Task: estimate the GFN1-xTB (tight binding) result for SiC (silicon carbide) (space group Pmma) (remark: doubtful: it relaxed to a cell whose proportions differ from the given one's by over 8%).
Answer: mean atomic volume 11.6 A^3/atom
Experimentally, SiC (R3m) has a volume of 10.33 Å³/atom (diffraction).

Task: estimate the PET-MAD-S 1.6 (machine-learned potential) result for AlCl3 (aluminium chloride) (space group Cmcm).
Answer: mean atomic volume 23.8 A^3/atom
In the lab, AlCl3 (C2/m) shows a volume of 22.09 Å³/atom (diffraction).